| formula | space group | case | experiment | method | remark | result |
|---|---|---|---|---|---|---|
| MgMn2Ir | Ama2 | - | - | DFT-PBE | not the ground state | cell parameter a 4.485 Å; b 9.659 Å; unit-cell parameter c 5.565 Å; density ρ 8.993 g/cm^3; mean nearest-neighbour (NN) spacing 2.689 Å; minimum interatomic distance 2.671 Å |
| ordered Al0.25Ga0.75Sb | P-43m, No. 215 | point defect Cd(Ga), on 1 of 12 sublattice sites | - | DFT (r2SCAN) | - | cell parameter a 6.167 Å; mean dopant-site bond length (CN = 4) 2.768 Å; relative variation of the volume per atom 0.935 % |
| ordered Ga0.5Al0.5P0.75As0.25 | Cm, No. 8 | - | - | DFT-PBE | - | cell parameter a 13.04 Å; b 3.934 Å; unit-cell parameter c 6.814 Å; density ρ 3.484 g/cm^3; mean nearest-neighbour (NN) spacing 2.395 Å; lattice angle β of the conventional cell 100.0 degrees |
| B3 BeS | - | point defect As(S), with 3.7% arsenic | - | DFT (r2SCAN) | - | cell parameter a 4.881 Å; mean dopant-site bond length (CN = 4) 2.208 Å; relative variation of the volume per atom 0.750 % |
| Ga2InN3 | P3m1, No. 156 | point defect Ge(In) (site 2 of 2), on 1 of 6 sublattice sites | - | DFT-PBEsol | - | cell parameter a 3.277 Å; unit-cell parameter c 16.16 Å; mean dopant-site bond length (CN = 4) 1.884 Å; relative variation of the volume per atom -1.339 % |
| antifluorite Li2Se | Fm-3m | As substituting for Se, 1 in 16 | - | DFT (r2SCAN) | - | cell parameter a 5.993 Å; mean dopant-site bond length (CN = 8) 2.611 Å; relative variation of the volume per atom 0.394 % |
| L21 SnFe2Ti | - | point defect Sb(Sn), on 1 of 8 sublattice sites | - | DFT-PBEsol | - | cell parameter a 5.958 Å; mean dopant-site bond length (CN = 8) 2.561 Å; relative variation of the volume per atom -0.031 % |
| VWS2Te2 | P-6m2, No. 187 | point defect Br(Te), on 1 of 8 sublattice sites | - | PBE+D3(BJ) | - | cell parameter a 3.268 Å; unit-cell parameter c 13.06 Å; mean dopant-site bond length (CN = 3) 2.519 Å; relative variation of the volume per atom -0.074 % |
| ordered Ti0.5Zr0.5S1.5Se0.5 | P3m1, No. 156 | - | - | rev-vdW-DF2 | - | cell parameter a 3.559 Å; unit-cell parameter c 11.67 Å |
| MoTe4Br | P-1, No. 2 | point defect Bi(Te) (site 3 of 4), on 1 of 16 sublattice sites | - | PBE+D3(BJ) | - | cell parameter a 6.860 Å; b 7.529 Å; unit-cell parameter c 7.757 Å; mean dopant-site bond length (CN = 3) 2.978 Å; relative variation of the volume per atom 0.302 % |
| Ga4TeSe2S | P3m1 | - | - | PBE+D3(BJ) | - | cell parameter a 3.820 Å; unit-cell parameter c 15.88 Å |
| In3SrNaP4 | P-43m, No. 215 | point defect Cd(Na), on 1 of 4 sublattice sites | - | DFT-PBE | - | cell parameter a 6.370 Å; mean dopant-site bond length (CN = 4) 2.563 Å; relative variation of the volume per atom 1.251 % |
| TiP | P63/mmc, No. 194 | - | a = 3.487 Å (room-temperature form, similar to NiAs) | DFT-PBEsol | - | cell parameter a 3.455 Å; unit-cell parameter c 11.61 Å |
| CoCuAl2 | Pmn21 | - | - | DFT-PBEsol | - | cell parameter a 4.127 Å; b 4.724 Å; unit-cell parameter c 5.017 Å; density ρ 5.991 g/cm^3; mean nearest-neighbour (NN) spacing 2.460 Å; minimum interatomic distance 2.449 Å |
| LaYNb2O8 | C2 | Ti substituting for Nb (site 2 of 2), 1 in 4 | - | DFT-PBEsol | - | cell parameter a 7.088 Å; b 11.16 Å; unit-cell parameter c 5.066 Å; mean dopant-site bond length (CN = 4) 1.867 Å; relative variation of the volume per atom -0.762 % |
| Zn2Al5 | C2/m | - | - | DFT-PBE | - | cell parameter a 9.628 Å; b 2.850 Å; unit-cell parameter c 8.356 Å |
| Sn3S4Se2 | C2/m, No. 12 | - | - | PBE+D3(BJ) | - | cell parameter a 13.52 Å; b 3.723 Å; unit-cell parameter c 8.689 Å; density ρ 5.023 g/cm^3; mean nearest-neighbour (NN) spacing 2.603 Å; lattice angle β of the conventional cell 103.8 degrees |
| hcp Ir | P63/mmc | - | - | DFT (r2SCAN) | - | cell parameter a 2.736 Å; unit-cell parameter c 4.430 Å |
| ordered BaZr0.5Ti0.5O3 | Fm-3m, No. 225 | - | - | DFT-PBEsol | - | cell parameter a 8.155 Å |
| Cu6NiPt | P4/mmm, No. 123 | point defect Zn(Ni), on 1 of 4 sublattice sites | - | DFT-PBE | - | cell parameter a 3.678 Å; unit-cell parameter c 7.296 Å; mean dopant-site bond length (CN = 12) 2.585 Å; relative variation of the volume per atom 0.816 % |
| In2GaAlSb4 | Pmm2 | Hg substituting for Ga, 1 in 4 | - | DFT-PBEsol | - | cell parameter a 4.466 Å; b 8.963 Å; unit-cell parameter c 6.368 Å; mean dopant-site bond length (CN = 4) 2.771 Å; relative variation of the volume per atom 0.734 % |
| alpha-NaS | - | - | a = 7.629, c = 5.394 Å (X-ray rotation and powder photographs), density 2.01 g/cm³ (α, Na2O2 type) | DFT-PBE | - | cell parameter a 7.672 Å; unit-cell parameter c 5.383 Å; density ρ 1.999 g/cm^3; mean nearest-neighbour (NN) spacing 2.527 Å; minimum interatomic distance 2.147 Å |
| AlInMgO4 | R3m, No. 160 | point defect Ti(Al), on 1 of 4 sublattice sites | - | DFT-PBEsol | - | cell parameter a 3.311 Å; unit-cell parameter c 25.42 Å; mean dopant-site bond length (CN = 5) 1.942 Å; relative variation of the volume per atom 2.624 % |
| Ru3LaB2 | P6/mmm, No. 191 | point defect Y(La), with 25% yttrium | - | DFT-PBE | - | cell parameter a 5.579 Å; unit-cell parameter c 3.027 Å; mean dopant-site bond length (CN = 20) 3.168 Å; relative variation of the volume per atom -0.843 % |